Calculated properties

* monoclinic sodium hexafluoroferrate(III): DFT-r2SCAN (remark: the magnetic order is undecided) largest atomic moment 4.03 μB, magnetisation 0.00 T, lead of parallel spins over the best other order 0.0 meV per magnetic atom
* monoclinic SnZrY2O6 (C2): DFT-HSE06 computed band gap 2.99 eV
* orthorhombic Fe4BiSbO9 (Pmc2_1): r²SCAN+U shear modulus 45 GPa, Young's modulus 117 GPa
* MnP-type nickel monosilicide: DFT-r2SCAN density 6.06 g/cm³, energy above competing phases -28 meV/atom, cohesive energy 5.14 eV/atom, states at Fermi level 0.25 per eV per atom; vs experiment: density = 5.99 g/cm³
* rhombohedral PdZnF6 (R-3): DFT-r2SCAN formation energy -1.91 eV/atom
* rhombohedral MgTl2Te4 (R-3m): optB86b-vdW net magnetic moment 0.00 μB/atom
* triclinic NaLi4Sc6Cr3O36C10 (P-1): DFT-HSE06 computed least direct gap 4.53 eV
* MgMnSn (P4/nmm): DFT-r2SCAN largest atomic moment 3.88 μB, magnetisation 0.00 T, size of the spin polarisation at Fermi level 0.00 %, lead of parallel spins over the best other order -34 meV per magnetic atom
* Hf3In2Ga (I4mm): DFT-r2SCAN energy above competing phases 43 meV/atom, cohesive energy 4.78 eV/atom, states at Fermi level 0.49 per eV per atom
* orthorhombic NbBiSrO5 (Pna2_1): DFT-r2SCAN formation energy -2.57 eV/atom
* orthorhombic PdNiCa2NH (Pmmm): DFT-r2SCAN shear modulus 42 GPa, Young's modulus 108 GPa
* tetragonal PtCr6 (I4/mmm): DFT-r2SCAN volume 13.6 Å³/atom
* monoclinic ReTiCa2O6 (P2_1/c): DFT-r2SCAN density 5.95 g/cm³, energy above competing phases 18 meV/atom, cohesive energy 6.23 eV/atom
* monoclinic Zr2CO2 (P2_1/m): r²SCAN+rVV10 energy above competing phases 72 meV/atom, cohesive energy 7.70 eV/atom, states at Fermi level 0.04 per eV per atom
* L12 PtCo3: DFT-r2SCAN shear modulus 100 GPa, Young's modulus 259 GPa
* Ba3Mg4Cd2Bi6 (C2/m): DFT-r2SCAN computed least direct gap 0.64 eV
* hexagonal WTiN2 (P6_3/mmc): DFT-r2SCAN bulk modulus 330 GPa
* hexagonal ZrMnO3 (P6_3cm): r²SCAN+U (remark: the magnetic order is undecided) largest atomic moment 4.08 μB, magnetisation 0.32 T, lead of parallel spins over the best other order -63 meV per magnetic atom
* TiTeF8 (P212121): r²SCAN+rVV10 formation energy -2.96 eV/atom
* rhombohedral AlMn3Ta2(01-15) slab (R-3m): DFT-r2SCAN surface energy 2.42 J/m2
* orthorhombic RhSr3O5 (Immm): DFT-r2SCAN volume 14.6 Å³/atom
* MnCu4Ga (P-3m1), (0001) surface: DFT-r2SCAN work function 4.52 eV
* LiBO2 (I-42d), (110) surface: DFT-r2SCAN ionization energy 6.80 eV
* NaBaTaReO6 (P42/mmc): DFT-HSE06 formation energy -2.43 eV/atom
* orthorhombic Ru3ScGe (Pnma): DFT-r2SCAN density 9.25 g/cm³, energy above competing phases 54 meV/atom, cohesive energy 5.81 eV/atom, states at Fermi level 0.63 per eV per atom
* monoclinic SnPdFe2 (P2_1/m): DFT-r2SCAN formation energy -0.14 eV/atom
* Ga8C (P-1): DFT-r2SCAN formation energy 0.04 eV/atom
* Cd2Sb2O7 (P21): DFT-r2SCAN density 6.96 g/cm³, energy above competing phases 119 meV/atom, cohesive energy 3.86 eV/atom
* orthorhombic ZrCa2S4 (Pnma): r²SCAN+rVV10 volume 22.4 Å³/atom
* hexagonal MgSiO3 (magnesium metasilicate) (P6_3/mmc), NM calculation: DFT-r2SCAN volume 9.3 Å³/atom; vs experiment: MgSiO3 (Pbca): volume = 10.43 Å³/atom (diffraction)
* triclinic Os3MnLi (P-1): DFT-r2SCAN formation energy 0.00 eV/atom
* monoclinic Bi4O5S (P2_1): r²SCAN+rVV10 density 8.83 g/cm³, energy above competing phases 82 meV/atom, cohesive energy 3.90 eV/atom